Computed values

LuLaO2 (No. 166)
functional: HSE06
calculated bandgap energy: 0.00 eV

Ta2W5 (No. 166)
functional: PBEsol
formation energy: -0.10 eV/atom

HfTiNbSn (No. 99)
functional: PBEsol
D(E) averaged from about 0.2 eV below to about 0.2 eV above EF: 0.697 states/eV per atom
average vF: 3.772 10⁵ m/s
isotropic shear modulus μ (Hill approximation): 53.58 GPa
Young's modulus (Voigt–Reuss–Hill average): 141.1 GPa
elastic stiffness constant C11: 173.6 GPa
elastic stiffness constant C12: 115.0 GPa

Ti6PtPd (No. 200)
functional: PET-OMAD-S (machine-learned potential)
formation energy: -0.53 eV/atom

CaZnP (No. 12)
functional: PBEsol
formation energy: -0.79 eV/atom

La2PTe (P4/mmm)
functional: PBEsol
ρ × λ (directional average): 20.67 10⁻¹⁶ Ω m²
basal-plane ρλ: 20.33 10⁻¹⁶ Ω m²
ρλ figure of merit for c-axis transport: 21.39 10⁻¹⁶ Ω m²
ν_VRH: 0.272
isotropic aggregate VP: 4.468 km s⁻¹
shear sound speed (polycrystalline): 2.502 km s⁻¹

CaZn3Ga (No. 107), on the lattice of SrZn3Ga
functional: HSE06
D(E) averaged from about 0.2 eV below to about 0.2 eV above EF: 0.357 states/eV per atom

BaRaSr4S6 (No. 12)
functional: PET-MAD-S 1.6 (machine-learned potential)
isotropic shear modulus μ (Hill approximation): 30.64 GPa
Young's modulus (Voigt–Reuss–Hill average): 76.67 GPa
ω_max(Γ) of the simulation cell: 267.6 cm⁻¹
alloy formation enthalpy from the P-3m1 parent compounds RaSr2S3 and BaSr2S3: -2.440 meV/atom
ν_VRH: 0.251
isotropic aggregate VP: 4.682 km s⁻¹

YVO4 (I41/amd)
functional: r2SCAN
isotropic shear modulus μ (Hill approximation): 53.35 GPa
Young's modulus (Voigt–Reuss–Hill average): 142.1 GPa
elastic stiffness constant C11: 254.4 GPa
elastic stiffness constant C12: 50.43 GPa
elastic stiffness constant C13: 88.58 GPa
elastic stiffness constant C33: 318.8 GPa
experiment: Young's modulus = 133 GPa, C11 = 244.5 GPa (zircon, 300 K, ultrasonic), C12 = 48.9 GPa, C13 = 81.2 GPa, C33 = 313.7 GPa (zircon, 300 K, ultrasonic)

ZrV2Ru3 (No. 123)
functional: r2SCAN
D(E) averaged from about 0.2 eV below to about 0.2 eV above EF: 0.795 states/eV per atom
free-carrier plasma energy averaged over all directions: 3.914 eV
unscreened plasma energy in the basal plane: 4.257 eV
unscreened plasma frequency along c: 3.118 eV
ρ × λ (directional average): 12.70 10⁻¹⁶ Ω m²
basal-plane ρλ: 11.38 10⁻¹⁶ Ω m²

Rb2CrBr4 (No. 139)
functional: PBEsol+DMFT
largest screened d-shell local moment in the paramagnetic phase: 3.970 μB
maximum equal-time d-shell moment: 4.038 μB

LuAgSn (No. 186), on the lattice of ScAgSn
functional: r2SCAN
D(E) averaged from about 0.2 eV below to about 0.2 eV above EF: 0.140 states/eV per atom
free-carrier plasma energy averaged over all directions: 2.345 eV
unscreened plasma energy in the basal plane: 2.648 eV
ρ × λ (directional average): 57.14 10⁻¹⁶ Ω m²
basal-plane ρλ: 46.18 10⁻¹⁶ Ω m²
ρλ figure of merit for c-axis transport: 108.9 10⁻¹⁶ Ω m²

Mg2YSi2 (P4/mmm), +1.6% biaxial strain in the (001) plane
functional: mBEEF
calculated bandgap energy: 0.00 eV

Hf2TaNb3N6 (No. 155)
functional: SevenNet-l3i5 (machine-learned potential)
formation energy: -1.32 eV/atom

L12 Mn3Ge (Pm-3m)
functional: LDA
total magnetic moment per atom: 1.19 μB/atom
experiment: Mn3Ge (D0_22, I4/mmm): saturation moment per atom = 0.23 μB (298 K, composition Mn3.4Ge)

Cs2MgH4 (I4/mmm)
functional: PET-MAD-S 1.6+D3(BJ) (machine-learned potential)
min. optical phonon freq. at Γ (imag. as negative): 65.40 cm⁻¹

Ba4PTe2I (No. 139)
functional: r2SCAN
remark: doubtful
ε∞ (isotropic average): 5.580
n_avg (long-wavelength limit, mean over directions): 2.362

BaSrW2O8 (No. 82)
functional: mTASK
remark: doubtful
electron effective mass m*: 4.42 m_0

K2SrSnS4 (No. 121)
functional: SevenNet-0+D3(BJ) (machine-learned potential)
formation energy: -1.35 eV/atom

BAlPSb (No. 160)
functional: LDA
min. optical phonon freq. at Γ (imag. as negative): 101.1 cm⁻¹

ScCu2 (No. 191)
functional: HSE06
remark: doubtful: it includes the strain energy of another functional's geometry
formation energy: -0.17 eV/atom

Y2VPO8 (No. 119)
functional: r2SCAN
bulk modulus B: 143 GPa

gadolinium pyrosilicate (No. 12)
functional: r2SCAN
remark: without LO-TO splitting
highest Γ-point phonon frequency: 1065 cm⁻¹

BaSr3AsSbBr2 (No. 6)
functional: r2SCAN
density: 4.287 g/cc
mean nearest-neighbour distance: 3.184 Å
unit-cell parameter a: 8.022 Å
b-axis length: 4.721 Å
lattice constant c: 8.315 Å
conventional unit cell angle β: 111.4 °

Lu3Zn2Ga (P4/mmm), on the lattice of Y3Zn2Ga
functional: PBEsol
ρλ figure of merit for c-axis transport: 14.97 10⁻¹⁶ Ω m²

ZrTiCo2Si2 (Imma)
functional: SevenNet-0 (machine-learned potential)
shear sound speed (polycrystalline): 2.568 km s⁻¹
Debye characteristic temperature from elastic data: 355.6 K

Ru2Al3 (No. 139), -3% biaxial strain in the (110) plane
functional: PET-MAD-S 1.6 (machine-learned potential)
remark: without LO-TO splitting
highest Γ-point phonon frequency: 451 cm⁻¹

Ru2ZnP (No. 123)
functional: PET-MAD-S 1.6 (machine-learned potential)
elastic stiffness constant C44: 96.02 GPa
ν_VRH: 0.279
isotropic aggregate VP: 5.935 km s⁻¹
shear sound speed (polycrystalline): 3.285 km s⁻¹
Debye characteristic temperature from elastic data: 467.9 K

Cd2Hg2ZnSe5 (No. 8), -1.5% biaxial strain in the (001) plane
functional: r2SCAN
strain energy per atom: 2.370 meV/atom
mean in-plane normal stress in the tension-positive convention: -0.915 GPa

ZrNbZn (No. 107)
functional: r2SCAN
formation energy: -0.06 eV/atom

Na2Mg2Si2O7 (No. 162)
functional: LAK
average volume per atom: 10.7 Å³ per atom

Ru2CuAl3 (Cmmm), on the lattice of Ru2AuAl3
functional: HSE06
calculated bandgap energy: 0.00 eV